Computed values

Compound; Symmetry; System; Theory; Result; experiment
CuSbS2; R-3m; -; PET-OMat-S (machine-learned potential); "Voigt–Reuss–Hill shear modulus 8.76 GPa; Hill Young's modulus E_H 25.26 GPa; elastic tensor component C11 94.34 GPa; elastic tensor component C12 67.80 GPa; elastic tensor component C13 58.92 GPa; elastic tensor component C33 95.14 GPa"; -
zinc-blende CdS; #216; -; Stillinger-Weber (force field); "Voigt–Reuss–Hill shear modulus 41.66 GPa; Hill Young's modulus E_H 101.8 GPa; elastic tensor component C11 108.0 GPa; elastic tensor component C12 37.56 GPa; elastic tensor component C44 46.59 GPa; Poisson's ratio (Hill) 0.222"; "CdS (P63mc): shear modulus = 15 GPa, Poisson's ratio = 0.364 (isotropic average of measured elastic constants); CdS (hexagonal, P63mc): Young's modulus = 42 GPa (293 K, polycrystal average from single-crystal data)"
HfWN2; #187; -; MACE-MPA-0 (machine-learned potential); "Voigt–Reuss–Hill shear modulus 94.33 GPa; Hill Young's modulus E_H 242.9 GPa; elastic tensor component C11 317.1 GPa; elastic tensor component C12 117.7 GPa; elastic tensor component C13 121.0 GPa; elastic tensor component C33 364.0 GPa"; -
CdSnO2Se; #123; -; PET-OMat-S (machine-learned potential); "Voigt–Reuss–Hill shear modulus 41.43 GPa; Hill Young's modulus E_H 106.1 GPa; elastic tensor component C11 263.6 GPa; elastic tensor component C12 65.21 GPa; elastic tensor component C13 26.80 GPa; elastic tensor component C33 83.56 GPa"; -
Sr2HfNbO6; #83; -; MACE-MPA-0 (machine-learned potential); "Voigt–Reuss–Hill shear modulus 80.47 GPa; Hill Young's modulus E_H 204.9 GPa; elastic tensor component C11 226.9 GPa; elastic tensor component C12 99.49 GPa; elastic tensor component C13 96.23 GPa; elastic tensor component C33 337.5 GPa"; -
In2GaSb3; Imm2; -; SevenNet-0 (machine-learned potential); "Voigt–Reuss–Hill shear modulus 13.09 GPa; Hill Young's modulus E_H 35.15 GPa; Poisson's ratio (Hill) 0.343; Vickers hardness (empirical model) 1.976 GPa; longitudinal wave velocity of the polycrystalline aggregate 3.197 km s⁻¹; aggregate shear-wave velocity V_S 1.563 km s⁻¹"; -
Ge3P4; #227; -; PET-OMAD-S (machine-learned potential); "Voigt–Reuss–Hill shear modulus 21.49 GPa; Hill Young's modulus E_H 59.51 GPa; elastic tensor component C11 94.98 GPa; elastic tensor component C12 81.41 GPa; elastic tensor component C44 44.15 GPa"; -
RuCoNiSi6; P3m1; -; MACE-MPA-0 (machine-learned potential); "Voigt–Reuss–Hill shear modulus 33.63 GPa; Hill Young's modulus E_H 94.58 GPa; elastic tensor component C11 210.3 GPa; elastic tensor component C12 138.3 GPa; elastic tensor component C13 142.1 GPa; elastic tensor component C33 251.3 GPa"; -
Zr2TiN3; #10; -; PET-OMat-S (machine-learned potential); "Voigt–Reuss–Hill shear modulus 132.8 GPa; Hill Young's modulus E_H 336.3 GPa; Poisson's ratio (Hill) 0.266; longitudinal wave velocity of the polycrystalline aggregate 7.933 km s⁻¹; aggregate shear-wave velocity V_S 4.477 km s⁻¹; Debye temperature from elastic constants 659.2 K"; -
hcp Al; P63/mmc; -; EAM (force field); "Voigt–Reuss–Hill shear modulus 24.48 GPa; Hill Young's modulus E_H 66.75 GPa; elastic tensor component C11 129.2 GPa; elastic tensor component C12 70.38 GPa; elastic tensor component C13 53.00 GPa; elastic tensor component C33 123.6 GPa"; Al (Fm-3m): shear modulus = 26.5 GPa (298 K), Young's modulus = 70 GPa (thin rod)
Al5P2As3; R3m; -; GFN1-xTB (tight binding); "Voigt–Reuss–Hill shear modulus 32.01 GPa; Hill Young's modulus E_H 83.04 GPa; elastic tensor component C11 119.3 GPa; elastic tensor component C12 47.52 GPa; elastic tensor component C13 38.51 GPa; elastic tensor component C33 126.6 GPa"; -
RuRhAl2; #225; -; MACE-MPA-0 (machine-learned potential); "Voigt–Reuss–Hill shear modulus 138.7 GPa; Hill Young's modulus E_H 341.7 GPa; elastic tensor component C11 412.8 GPa; elastic tensor component C12 112.1 GPa; elastic tensor component C44 131.4 GPa; Poisson's ratio (Hill) 0.232"; -
MoNb5N6; #65; -; SevenNet-0 (machine-learned potential); "Voigt–Reuss–Hill shear modulus 88.51 GPa; Hill Young's modulus E_H 242.3 GPa; Poisson's ratio (Hill) 0.369; longitudinal wave velocity of the polycrystalline aggregate 7.237 km s⁻¹; aggregate shear-wave velocity V_S 3.301 km s⁻¹; Debye temperature from elastic constants 498.4 K"; -
Mg2Mn2N; #123; -; PET-OMat-S (machine-learned potential); "Voigt–Reuss–Hill shear modulus 46.88 GPa; Hill Young's modulus E_H 113.0 GPa; Poisson's ratio (Hill) 0.205; longitudinal wave velocity of the polycrystalline aggregate 5.592 km s⁻¹; aggregate shear-wave velocity V_S 3.406 km s⁻¹; Debye temperature from elastic constants 462.8 K"; -
ordered In0.5Ga0.25Al0.25Sb; #8; -; PBE; "Voigt–Reuss–Hill shear modulus 23.33 GPa; Hill Young's modulus E_H 58.90 GPa; Poisson's ratio (Hill) 0.263; Vickers hardness (empirical model) 3.523 GPa; longitudinal wave velocity of the polycrystalline aggregate 3.772 km s⁻¹; aggregate shear-wave velocity V_S 2.141 km s⁻¹"; -
ordered Ta0.5Nb0.5P; #5; -; PET-MAD-S 1.6+D3(BJ) (machine-learned potential); "Voigt–Reuss–Hill shear modulus 102.6 GPa; Hill Young's modulus E_H 256.6 GPa; Poisson's ratio (Hill) 0.251; longitudinal wave velocity of the polycrystalline aggregate 5.870 km s⁻¹; aggregate shear-wave velocity V_S 3.385 km s⁻¹; Debye temperature from elastic constants 448.1 K"; -
Si7Ge; P-43m; -; r²SCAN; "Voigt–Reuss–Hill shear modulus 66.64 GPa; Hill Young's modulus E_H 161.9 GPa; elastic tensor component C11 162.8 GPa; elastic tensor component C12 60.58 GPa; elastic tensor component C44 79.57 GPa"; -
cubic SrTiO3; -; -; optB88-vdW; "Voigt–Reuss–Hill shear modulus 113.4 GPa; Hill Young's modulus E_H 280.5 GPa; elastic tensor component C11 329.3 GPa; elastic tensor component C12 102.1 GPa; elastic tensor component C44 113.2 GPa"; shear modulus = 116.78 GPa (perovskite, cubic, 298 K, Hill average of single-crystal constants, ultrasonic pulse), Young's modulus = 285 GPa, C11 = 315 GPa (cubic perovskite, single crystal, 300 K, resonant ultrasound spectroscopy), C12 = 105 GPa (cubic), C44 = 127 GPa (cubic)
HfZrTi2N4; R3m; -; PET-OMAD-S (machine-learned potential); "Voigt–Reuss–Hill shear modulus 148.1 GPa; Hill Young's modulus E_H 371.8 GPa; elastic tensor component C11 440.1 GPa; elastic tensor component C12 135.6 GPa; elastic tensor component C13 183.9 GPa; elastic tensor component C33 393.2 GPa"; -
Ti2TaC2Si; #186; -; PET-MAD-S 1.6 (machine-learned potential); "Voigt–Reuss–Hill shear modulus 103.7 GPa; Hill Young's modulus E_H 262.1 GPa; elastic tensor component C11 295.5 GPa; elastic tensor component C12 117.9 GPa; elastic tensor component C13 139.3 GPa; elastic tensor component C33 283.4 GPa"; -
Ga2AlP2Sb; #156; constrained to the Ga2AlAs2Sb lattice; PBE; "Voigt–Reuss–Hill shear modulus 34.50 GPa; Hill Young's modulus E_H 81.53 GPa; elastic tensor component C11 90.66 GPa; elastic tensor component C12 22.22 GPa; elastic tensor component C13 13.61 GPa; elastic tensor component C33 103.9 GPa"; -
Zn6S2SeTe3; #8; -; SevenNet-0 (machine-learned potential); "Voigt–Reuss–Hill shear modulus 16.48 GPa; Hill Young's modulus E_H 44.62 GPa"; -
α-SnSe; #62; -; LDA; "Voigt–Reuss–Hill shear modulus 22.41 GPa; Hill Young's modulus E_H 56.17 GPa; Poisson's ratio (Hill) 0.253"; shear modulus = 16 GPa (α), Young's modulus = 39 GPa (α), Poisson's ratio = 0.37 (ultrasonic pulse echo)
diamond-cubic Ge; Fd-3m; -; PET-OMAD-S (machine-learned potential); "Voigt–Reuss–Hill shear modulus 39.38 GPa; Hill Young's modulus E_H 98.08 GPa; elastic tensor component C11 102.0 GPa; elastic tensor component C12 45.30 GPa; elastic tensor component C44 49.06 GPa; Poisson's ratio (Hill) 0.245"; shear modulus = 53 GPa, Young's modulus = 131.6 GPa (isotropic aggregate from single-crystal data), C11 = 129.8 GPa (single crystal, 298 K), C12 = 48.3 GPa (single crystal, 298 K, adiabatic), C44 = 66.8 GPa (single crystal, 298 K), Poisson's ratio = 0.207 (isotropic average of measured elastic constants)